Simulation summary

DFT (r2SCAN) predicts that Li₅GaGe₂O₈ [P2₁, No. 4] has a volume per atom of 10.6 Å³/atom.
DFT (r2SCAN) predicts that LuNiP [P6₃/mmc, No. 194] has a volume per atom of 15.9 Å³/atom.
r2SCAN+rVV10 predicts that Ag16Cd7Ge8WTe8Se24 [P1] has a volume per atom of 27.2 Å³/atom.
DFT (r2SCAN) gives Ni₂₀Al₃B₆ [Fm3̄m, No. 225] a volume per atom of 9.6 Å³/atom.
r2SCAN+U gives olivine FePO₄ a volume per atom of 11.5 Å³/atom. In experiments on FePO4 (Pnma), the volume is 11.32 Å³/atom (diffraction).
DFT (r2SCAN) gives Pb₈Te [I4/mmm, No. 139] a volume per atom of 31.2 Å³/atom.
r2SCAN+rVV10 predicts that Zn₃Ta₂O₈ [C2/c, No. 15] has a volume per atom of 12.1 Å³/atom. Experimentally, it has a volume of 12.26 Å³/atom (diffraction).
hybrid DFT (HSE06) predicts that BaTe3 [P-421m] has a volume per atom of 35.6 Å³/atom.
DFT (r2SCAN) predicts that SrGa₂B₂O₇ [Cmcm, No. 63] has a volume per atom of 11.7 Å³/atom. In the lab, it shows a volume of 11.67 Å³/atom (diffraction).
r2SCAN+rVV10 gives PtCr₂O₈ [P3̄, No. 147] a volume per atom of 13.3 Å³/atom.
r2SCAN+rVV10 predicts that Ca₃YTe₄ [Cmmm, No. 65] has a volume per atom of 30.9 Å³/atom.
DFT (r2SCAN) gives AgBiPtS₂ [Cmc2₁, No. 36] a volume per atom of 22.1 Å³/atom.